DFT results

bcc Rb (pressure: 4.5 GPa) was studied in PBE+SOC, where its computed band gap equals 0.00 eV. Experimentally, Rb (Im-3m) at ambient pressure has a band gap of 0 eV (a metal, no gap).
Within PBEsol, trigonal Mg2CaN2 [P-3m1] is found to have a computed band gap of 2.15 eV. In the lab, it shows a band gap of 3.25 eV (powder, optical reflectance).
Within HSE06, zinc blende BAs (-1.5% (001) biaxial strain) is found to have a computed band gap of 1.70 eV. As measured, unstrained BAs (cubic, F-43m) has a band gap of 1.81 eV.
Pt [Fm-3m] (+1.5% biaxial strain in the (001) plane) was studied in r²SCAN, where its computed band gap equals 0.00 eV. Experimentally, unstrained Pt (Fm-3m) has a band gap of 0 eV (a metal, no gap).
Within AM05, cubic Rh3Ti [Pm-3m] is found to have a computed band gap of 0.00 eV. As measured, Rh3Ti (Pm-3m) has a band gap of 0 eV (a metal, no gap).
C15 Ni2Hf was studied in PBEsol, where its computed band gap equals 0.00 eV.
MgHg2S3 [I-4m2] was studied in HSE06@PBE, where its computed band gap equals 1.46 eV.
L12 PtPd3 was studied in rSCAN, where its computed band gap equals 0.00 eV.
cubic Li3Sb [Fm-3m] (-1% strain applied along the [111] axis) was studied in PBE, where its computed band gap equals 0.68 eV. In experiments on unstrained Li3Sb (β, Fm-3m), the band gap is 1.25 eV.
Within revPBE, delafossite AlCuO2 [R-3m] (pressure: 6 GPa) is found to have a computed band gap of 2.07 eV.
Within PBEsol, defect chalcopyrite Al2HgS4 is found to have a computed band gap of 2.16 eV.
Within r²SCAN, trigonal Mg2SrN2 [P-3m1] (+1.6% biaxial strain in (0001), no Poisson relaxation) is found to have a computed band gap of 2.25 eV.
Within r2SCAN+D3(BJ), trigonal BaGe2 [P-3m1] is found to have a computed band gap of 0.00 eV. In experiments on BaGe2 (orthorhombic, Pnma), the band gap is 1.0 eV.
Within HSE06@PBE, phase III KNO3 (pressure: 16 GPa) is found to have a computed band gap of 5.02 eV.
Within LDA, PdS [P42/mmc] is found to have a computed band gap of 0.00 eV. Experiment gives PdS (P42/m) an optical gap of 1.6 eV (at an unstated temperature).
2H-SiC [P63mc] (-1.6% biaxial strain in the (11-20) plane) was studied in GW (G₀W₀@PBEsol), where its computed band gap equals 3.09 eV. In the lab, unstrained SiC (2H, P63mc) shows a band gap of 3.2 eV.
Within PBE+D4, AlBN2 [P3m1] (-2.25% uniaxial strain along [1-100], other dimensions held) is found to have a computed band gap of 4.11 eV.
rock salt SrS [Fm-3m] (pressure: 2 GPa) was studied in LDA, where its computed band gap equals 2.11 eV. Experiment gives SrS (Fm-3m) at ambient pressure a band gap of 4.1 eV (298 K).
tetragonal La2PTe [P4/mmm] was studied in HSE06, where its computed band gap equals 0.00 eV.
tetragonal InScN2 [P4/mmm] (+5.4% shear deformation between [001] and [110]) was studied in GW (G₀W₀@PBE), where its computed band gap equals 0.87 eV.
C15 Ir2Y was studied in optB86b-vdW, where its computed band gap equals 0.00 eV. Measurements on it find a band gap of 0 eV (a metal, no gap).
Within GW (G₀W₀@PBE), zinc-blende InP [F-43m] (-1% uniaxial strain along [111]) is found to have a computed band gap of 1.17 eV. In the lab, unstrained InP (sphalerite, F-43m) shows a band gap of 1.35 eV (at Γ).
sphalerite-type CdTe was studied in LDA, where its computed band gap equals 0.61 eV. In experiments on it, the band gap is 1.47 eV (300 K).
Within PBE, rhombohedral NaNCO [R3m] (pressure: 4 GPa) is found to have a computed band gap of 4.65 eV.
Within GW (G₀W₀@PBE), trigonal AlY2N3 [P-3m1] is found to have a computed band gap of 1.04 eV.
Within r2SCAN+rVV10, NaTl-type ZnLi [Fd-3m] is found to have a computed band gap of 0.00 eV.
Within LDA, tetragonal Sc2SeN [P4/mmm] is found to have a computed band gap of 0.00 eV.
trigonal Al2PAs [P3m1] was studied in GLLB-SC, where its computed band gap equals 2.93 eV.
FeP2 [Pnnm] (on the lattice of RuP2) was studied in HSEsol (remark: doubtful: the k-points may have missed a band edge, or a crossing of bands), where its computed band gap equals 1.56 eV. In the lab, unstrained FeP2 (C18, Pnnm) shows a band gap of 0.4 eV.
rock salt CaS (pressure: 1 GPa) was studied in r²SCAN, where its computed band gap equals 2.80 eV. In experiments on CaS (Fm-3m) at ambient pressure, the band gap is 4.4 eV (indirect).
Within PBEsol, B2 TiRu [Pm-3m] (+2% biaxial strain in the (110) plane) is found to have a computed band gap of 0.00 eV. In experiments on unstrained TiRu (B2, Pm-3m), the band gap is 0 eV (a metal, no gap).
Within HSEsol, cubic Mg2Si (+3% strain applied along the [111] axis) is found to have a computed band gap of 0.42 eV. Measurements on unstrained Mg2Si (antifluorite, Fm-3m) find a band gap of 0.78 eV (indirect, extrapolated to 0 K, electrical measurements).